When GaPt6Mg5 (Immm, no. 71) is calculated with DFT-r2SCAN, the width of hyperbolic range is 0.00 eV and the mean interband ε2 from 800 to 2500 nm is 22.
We ran DFT-r2SCAN on pyrite-type PtSb2 (Pa-3) and found that its formation energy is -0.5 eV/atom. Measurements on it find a formation enthalpy of -161 kJ/mol (at 298 K, by direct synthesis calorimetry).